Within PW91, wurtzite MgS [P6₃mc] is found to have an average volume per atom of 23 Å³ per atom. In the lab, MgS (Fm-3m) shows a volume of 17.61 Å³/atom (diffraction).

Within GGA-PBEsol, AlVC2 [P3m1] (-2% uniaxial strain along [0001]) is found to have an average lateral strain of 0.431 %.

Hf4Cr2BN [P-3m1] was studied in r2SCAN meta-GGA, where its density of electronic states g(E) within roughly 0.2 eV on either side of the Fermi level equals 0.772 states/eV per atom, its spin polarization near the Fermi level equals 6.75 % and its highest spin moment of any atom equals 3.042 μ_B.

ZrFe₂SrO₆ [P4/mmm] (at p = 12 GPa) was studied in rigid-ion Morse (force field), where its average volume per atom equals 11 Å³ per atom.